{"formula": "chalcopyrite silver aluminum telluride", "case": "Ga dopant on an Al site, 1 in 8", "xc": "HSE06", "calculated largest energy gap near the Fermi level [eV]": 1.905, "calculated HOMO-LUMO gap [eV]": 1.905, "measured": "undoped AgAlTe2 (chalcopyrite, I-42d): band gap = 2.2 eV"}
{"formula": "isokite (CaMgPO4F)", "case": "neutral F vacancy defect, 32-atom cell", "xc": "PBEsol", "calculated largest energy gap near the Fermi level [eV]": 3.397, "calculated HOMO-LUMO gap [eV]": 0.993}
{"formula": "spinel silicon nitride", "case": "Mg dopant on a Si site (6-fold site), 4.17% Mg", "xc": "LDA", "calculated largest energy gap near the Fermi level [eV]": 3.054, "calculated HOMO-LUMO gap [eV]": 0.000, "measured": "undoped Si3N4 (cubic spinel, Fd-3m): band gap = 4.8 eV (powder, soft X-ray absorption and emission spectroscopy)"}
{"formula": "tetragonal Bi1 La1 O2 Te1", "sg": "I4mm", "case": "neutral La vacancy defect, 25-atom cell", "xc": "DSH", "remark": "doubtful: the cell, or its vacuum, may be too small for this result", "calculated largest energy gap near the Fermi level [eV]": 0.794, "calculated HOMO-LUMO gap [eV]": 0.794, "maximum local spin moment [Bohr magnetons]": 0.317}
{"formula": "orthorhombic Ag1 S2 Y1", "sg": "P212121", "xc": "HSE06", "calculated largest energy gap near the Fermi level [eV]": 2.562, "calculated HOMO-LUMO gap [eV]": 2.562}
{"formula": "monoclinic mercury(II) oxide", "sg": "C2/c", "xc": "MVS", "calculated largest energy gap near the Fermi level [eV]": 1.637, "calculated HOMO-LUMO gap [eV]": 1.637, "measured": "HgO (Pnma): band gap = 1.9 eV (powder)"}
{"formula": "Si3As4", "sg": "P-43m", "case": "neutral Si vacancy, 28-atom cell", "xc": "r2SCAN", "calculated largest energy gap near the Fermi level [eV]": 0.736, "calculated HOMO-LUMO gap [eV]": 0.736}
{"formula": "ZnWO4", "sg": "P2/c", "case": "Sc substituting for Zn, 12.5% Sc", "xc": "HSE06", "remark": "doubtful: a missing or small moment may come from starting with too little spin, or none", "calculated largest energy gap near the Fermi level [eV]": 4.328, "calculated HOMO-LUMO gap [eV]": 0.000}
{"formula": "triclinic iron dititanate", "sg": "P-1", "case": "neutral O vacancy defect (next to 1 Fe and 3 Ti), 32-atom cell", "xc": "r2SCAN0", "calculated largest energy gap near the Fermi level [eV]": 2.555, "calculated HOMO-LUMO gap [eV]": 2.555, "total magnetization of the cell [Bohr magnetons]": 0.000, "maximum local spin moment [Bohr magnetons]": 3.642}
{"formula": "monoclinic Cu1 F2 O2", "sg": "C2/m", "xc": "HSE06+D3(BJ)", "calculated largest energy gap near the Fermi level [eV]": 3.238, "calculated HOMO-LUMO gap [eV]": 3.238, "maximum local spin moment [Bohr magnetons]": 0.830}
{"formula": "orthorhombic silver antimony sulfide", "sg": "Pnma", "xc": "HSE06", "calculated largest energy gap near the Fermi level [eV]": 1.955, "calculated HOMO-LUMO gap [eV]": 1.955, "measured": "AgSbS2 (phase not stated): band gap = 1.72 eV"}
{"formula": "kesterite-type copper zinc germanium sulfide", "case": "Se dopant on a Cu site (site 2 of 2), 1 in 8", "xc": "HSE06", "remark": "doubtful: a hybrid seldom loses a moment, so this one has probably kept a false state from its start", "calculated largest energy gap near the Fermi level [eV]": 1.370, "calculated HOMO-LUMO gap [eV]": 0.000, "total magnetization of the cell [Bohr magnetons]": 0.000, "maximum local spin moment [Bohr magnetons]": 0.000, "measured": "undoped Cu2ZnGeS4 (I-4): band gap = 2.07 eV (300 K, optical transmission)"}